Calculated properties

## AlN5Sc2Y2 (R3m), -2% uniaxial strain along [1-100]
GW (G₀W₀@r²SCAN) results
computed band gap: 0.8 eV

## Mg2Cd3Te5 (R-3m)
r²SCAN+SOC results
computed band gap: 0.0 eV
experiment: Cd0.6Mg0.4Te (alloy, F-43m): band gap = 2.35 eV (film, 5 K)

## TaNiCo4 (F-43m)
LDA results
remark: doubtful: it includes the strain energy of another functional's geometry
formation energy: -0.1 eV per atom

## Li2TlAlSe2S2 (C2)
r²SCAN results
electron effective mass: 0.24 electron masses

## Na2PRb (Pmmn)
AM05 results
elastic Debye temperature: 215.3 K

## C2NaO2 (C2/m)
LDA results
electron effective mass: 2.52 electron masses

## platinum monogermanide (P3m1)
r²SCAN results
computed band gap: 0.0 eV
experiment: PtGe (Pnma): band gap = 0 eV (a metal, no gap)

## Fe3Ga (Immm), -1% uniaxial strain along [010]
SCAN results
magnetic moment: 1.9 μB per atom

## Al2HfN4Zn (I-42m)
BEEF-vdW results
lowest optical phonon at the zone centre (negative if imaginary): 162.9 cm⁻¹

## PtW (Pmma)
TM results
remark: doubtful: it includes the strain energy of another functional's geometry
formation energy: -0.2 eV per atom

## IrLu2Ni3 (R-3m)
PET-OMat-S (machine-learned potential) results
formation energy: -0.6 eV per atom

## RuPtNiAl3 (P4mm)
PBEsol+DMFT results
computed band gap: 0.0 eV

## Ti2W (I4/mmm), +3% biaxial strain in the (001) plane, other dimensions held
HSE results
density of states within about 0.2 eV of the Fermi level: 1.057 states/eV per atom
mean Fermi velocity: 2.964 10⁵ m/s
energy relative to the unstrained cell: 29.28 meV/atom
mean in-plane stress, positive in tension: 9.409 GPa

## Mo4Pt (R-3m)
HSE results
formation energy: 0.0 eV per atom

## Cd3MgS3Se (Amm2)
BEEF-vdW results
volume: 27 Å³ per atom

## CGa4O4 (I-4), +1.5% uniaxial strain along [110], other dimensions held
r²SCAN results
computed smallest direct gap: 2.514 eV

## GeORu2 (R3m)
r²SCAN+rVV10 results
volume: 13 Å³ per atom

## BeZn3Te4 (P-43m)
WC results
computed smallest direct gap: 1.642 eV

## WMoPt2 (Pmmm)
vdW-DF2 results
density of states within about 0.2 eV of the Fermi level: 0.930 states/eV per atom
mean Fermi velocity: 3.341 10⁵ m/s
Drude plasma energy (mean over directions): 5.342 eV
resistivity times mean free path, ρλ (mean over directions): 9.005 10⁻¹⁶ Ω m²

## Al3AsSb2 (P-4m2), on the lattice of Ga3AsSb2
GGA-PBEsol results
computed smallest direct gap: 0.714 eV

## In2S2Te (I4_1md)
GGA-PBEsol results
formation energy: -0.4 eV per atom

## FeGa2Si (P6_3/mmc)
GGA-PBEsol results
volume: 13 Å³ per atom

## AgCu2Bi (Pmmn)
GGA-PBEsol results
formation energy: 0.2 eV per atom

## GaRh7 (Fm-3m), +0.8% uniaxial strain along [001]
r²SCAN results
density: 11.93 g/cm³
mean distance to the nearest neighbour: 2.679 Å
shortest distance from Rh to its first shell of neighbours: 2.679 Å
longest distance from Rh to its first shell of neighbours: 2.694 Å
mean transverse strain: -0.263 %

## AlV7 (Cmmm)
GGA-PBEsol results
computed band gap: 0.0 eV

## SSbYZn (R-3m)
HSE06+D3(BJ) results
formation energy: -1.3 eV per atom

## CuMoRu2 (P4/mmm)
PET-OMat-S (machine-learned potential) results
lowest optical phonon at the zone centre (negative if imaginary): 57.83 cm⁻¹

## Hf2Se2Te4Zr (P3m1)
r²SCAN+D3(BJ) results
remark: without LO-TO splitting
highest zone-center phonon: 239 cm⁻¹

## As2Ba (C2/c)
PET-MAD-S 1.6 (machine-learned potential) results
remark: doubtful: it relaxed to a cell whose proportions differ from the given one's by over 8%
volume: 29 Å³ per atom
experiment: As2Ba (Pc): volume = 28.99 Å³/atom (diffraction)

## Be2SnGeP4 (I-4)
DD-RSH-CAM results
computed smallest direct gap: 1.813 eV

## BaNiO3 (P63mc), +2% biaxial strain in the (0001) plane
r²SCAN results
remark: doubtful
lowest optical phonon at the zone centre (negative if imaginary): 20.68 cm⁻¹
mean electronic relative permittivity: 5.417
long-wavelength refractive index (mean over directions): 2.327

## chalcopyrite-type CuN2P
r²SCAN+D3(BJ) results
remark: without LO-TO splitting
highest zone-center phonon: 1028 cm⁻¹